Compound	Symmetry	System	Functional	Remark	Result	experiment
Zr4SiGe3Te2Se2	Fmm2	-	HSE06	-	formation energy -1.04 eV per atom	-
hexagonal titanium selenide (Ti₂Se)	P6₃/mmc, no. 194	-	optB86b-vdW	-	volume 17.3 Å³ per atom	Ti2Se (Pnnm): volume 16.46 Å³/atom (diffraction)
trigonal rubidium potassium zinc arsenide (RbKZn₂As₂)	P3̄m1, no. 164	-	vdW-DF3-opt2	-	formation energy -0.47 eV per atom	-
monoclinic HgSbP	Cm, no. 8	+1.6% strain applied along the [010] axis	r2SCAN+D3(BJ)	-	lattice constant a 6.384 Å; lattice constant b 3.753 Å; lattice constant c 7.348 Å; density 6.976 g/cm³; mean distance to the nearest neighbour 2.828 Å; shortest distance from Hg to its first shell of neighbours 3.350 Å	-
rhombohedral sodium bismuth sulfide (NaBiS₂)	R3̄m, no. 166	-	BLYP	-	calculated smallest direct gap 1.595 eV	NaBiS2 (alloy, Fm-3m): band gap 1.4 eV (nanostructure, optical absorption)
Ti3N4	R-3m	-	PBEsol	-	volume 9.7 Å³ per atom	-
hexagonal titanium ruthenium germanide (TiRuGe)	P6̄m2, no. 187	-	SevenNet-l3i5 (machine-learned potential)	without LO-TO splitting	highest zone-center phonon 211 cm⁻¹	-
cubic lithium silver titanium sulfide (LiAg₃TiS₄)	P4̄3m, no. 215	-	r2SCAN	-	static dielectric constant 25.3	-
rhombohedral In₂Al₅As₄Sb₃	R3m, no. 160	-	rSCAN	doubtful: it includes the strain energy of another functional's geometry	formation energy -0.39 eV per atom	-
tetragonal calcium copper platinum silicide (CaCuPtSi₂)	I4̄m2, no. 119	-	PBEsol	without LO-TO splitting	highest zone-center phonon 413 cm⁻¹	-
monoclinic sodium gold sulfide (NaAuS₂)	C2/m, no. 12	-	PET-OMAD-S (machine-learned potential)	-	shear modulus (Hill average) 11.10 GPa; Young's modulus (Hill average) 29.84 GPa; Poisson's ratio (Hill average) 0.344; longitudinal speed of sound in a polycrystal 2.968 km/s; transverse speed of sound in a polycrystal 1.446 km/s; elastic Debye temperature 172.1 K	-
Mg2HgO3	Pmmm	-	r2SCAN	-	density of states within about 0.4 eV of the Fermi level 0.070 states/eV per atom	-
orthorhombic intermetallic CaAg₃Ga₂	Cmmm, no. 65	biaxially strained by -2% in the (001) plane	r2SCAN-L	-	volume 19.2 Å³ per atom	-
cubic intermetallic Ni₂AuSn	Fm3̄m, no. 225	-	MACE-MPA-0 (machine-learned potential)	-	shear modulus (Hill average) 28.76 GPa; Young's modulus (Hill average) 81.33 GPa; elastic constant C11 167.3 GPa; elastic constant C12 152.3 GPa; elastic constant C44 64.24 GPa; Poisson's ratio (Hill average) 0.414	-
α-Ti	-	(101̄0)-plane biaxial strain: +1.5%, cell clamped out of plane	PBEsol	-	phonon-limited resistivity at 300 K 52.1 μΩ cm	unstrained Ti (P63/mmc): resistivity 42 μΩ cm (293 K, handbook value)
tetragonal Cd₂SiTe₄	I4̄2m, no. 121	-	r2SCAN+D3(BJ)-ATM	without LO-TO splitting	highest zone-center phonon 363 cm⁻¹	-
monoclinic MgCd₂ZnSO₃	Pm, no. 6	+0.8% strain applied along the [010] axis	HSE12s	without LO-TO splitting	highest zone-center phonon 542 cm⁻¹	-
zircon-type LuVO₄	I4₁/amd, no. 141	+1.2% strain applied along the [001] axis	PBEsol	-	energy relative to the unstrained cell 1.444 meV/atom; uniaxial stress, positive in tension 3.007 GPa	-
HfTaB4	P6/mmm	-	LDA	-	volume 9.1 Å³ per atom	-
rhombohedral thallium tantalum fluoride (TlTaF₆)	R3̄, no. 148	-	PBEsol	doubtful	electron effective mass 2.99 electron masses	-
MgB2Se2S2	Cm	-	PBEsol	-	volume 18.3 Å³ per atom	-
monoclinic lead cadmium sulfide (PbCd₃S₄)	Cm, no. 8	-	PET-OMAD-S (machine-learned potential)	-	volume 25.2 Å³ per atom	-
rhombohedral Ag₅H₄F	R3̄m, no. 166	with the lattice vectors of Na₅H₄F	HSE06	-	calculated band gap 1.47 eV	-
orthorhombic zinc molybdenum nitride (Zn₃MoN₄)	Pmn2₁, no. 31	(001)-plane biaxial strain: -3%, cell clamped out of plane	HSE06	-	calculated band gap 3.28 eV	-